PET-MAD-S 1.6 (machine-learned potential) run on Au3InBi4 (No. 164) finished: average volume per atom = 27.1 A^3/atom
DFT (PBE) run on SrAl2Si2 (No. 164), +2% uniaxial strain along [0001] finished: average volume per atom = 23.2 A^3/atom
GFN1-xTB (tight binding) run on beta-Ga2O3, +1% biaxial strain in the (100) plane finished: average volume per atom = 11.3 A^3/atom; vs observed: unstrained Ga2O3 (C2/m): volume 10.44 Å³/atom (273 K, diffraction)
GFN1-xTB (tight binding) run on Ga3PAs2 (No. 44) finished: average volume per atom = 23.5 A^3/atom
PET-OMat-S (machine-learned potential) run on Hf3Ni2Si3 (No. 63), +1% biaxial strain in the (001) plane finished: average volume per atom = 15.5 A^3/atom; vs observed: unstrained Hf3Ni2Si3 (Cmcm): volume 15.35 Å³/atom (diffraction)
SevenNet-l3i5 (machine-learned potential) run on MgCuGe2O6 (No. 146), at 6 GPa finished: average volume per atom = 9.8 A^3/atom
r2SCAN meta-GGA run on rocksalt RbBr (No. 225), at 4 GPa finished: average volume per atom = 34.7 A^3/atom; vs observed: RbBr (Fm-3m) at ambient pressure: volume 40.65 Å³/atom (diffraction)
DFT (PBE) run on ilmenite-type NaNbO3 finished: average volume per atom = 13.3 A^3/atom; vs observed: volume 12.83 Å³/atom (diffraction)
DFT (PBE) run on PbSnO2 (No. 160) finished: average volume per atom = 19.0 A^3/atom
r2SCAN+rVV10 run on As2Se3 (No. 12) finished: average volume per atom = 24.1 A^3/atom; vs observed: volume 23.13 Å³/atom (diffraction)
AM05 run on TaMoC2 (No. 123), +1% uniaxial strain along [110] finished: average volume per atom = 10.6 A^3/atom
SevenNet-l3i5 (machine-learned potential) run on Pt3Ni5Ge3Si5 (Pm), +0.5% biaxial strain in the (001) plane finished: average volume per atom = 13.9 A^3/atom
r2SCAN+D3(BJ)-ATM run on Mg2GaVP4 (I-4), +2% biaxial strain in the (100) plane finished: average volume per atom = 22.1 A^3/atom
PET-OMAD-S (machine-learned potential) run on In (No. 220), -3% biaxial strain in the (001) plane finished: average volume per atom = 25.3 A^3/atom; vs observed: unstrained In (I4/mmm): volume 26.14 Å³/atom (diffraction)
PBE+D3(BJ) run on VSSe (P3m1), +2% biaxial strain in the (0001) plane finished: average volume per atom = 18.3 A^3/atom
PET-OMat-S (machine-learned potential) run on rutile HfO2 finished: average volume per atom = 12.7 A^3/atom; vs observed: HfO2 (P21/c): volume 11.53 Å³/atom (diffraction)
GFN1-xTB (tight binding) run on GaAlP2 (No. 115), at 4.5 GPa finished: average volume per atom = 20.7 A^3/atom
DFT (PBE) run on antifluorite Li2Te (No. 225), at 1.5 GPa finished: average volume per atom = 22.4 A^3/atom; vs observed: Li2Te (Fm-3m) at ambient pressure: volume 22.93 Å³/atom (diffraction)
Stillinger-Weber (force field) run on HgZn3S4 (No. 8) finished: average volume per atom = 21.2 A^3/atom
DFT (PBEsol) run on Na2SO4-V, +4.5% biaxial strain in the (001) plane finished: average volume per atom = 13.6 A^3/atom; vs observed: unstrained Na2SO4 (Fddd): volume 12.67 Å³/atom (diffraction)
DFT (PBE) run on CoPd (No. 12), +0.5% biaxial strain in the (100) plane finished: average volume per atom = 13.4 A^3/atom
r2SCAN meta-GGA run on PdO (Fm-3m) finished: average volume per atom = 11.3 A^3/atom; vs observed: PdO (P42/mmc): volume 12.23 Å³/atom (diffraction)
vdW-DF2 run on rock-salt ZrN (Fm-3m), +1.5% biaxial strain in the (001) plane finished: average volume per atom = 13.2 A^3/atom; vs observed: unstrained ZrN (Fm-3m): volume 11.99 Å³/atom (diffraction)
DFT-LDA run on Ge3C (P-4m2) finished: average volume per atom = 16.5 A^3/atom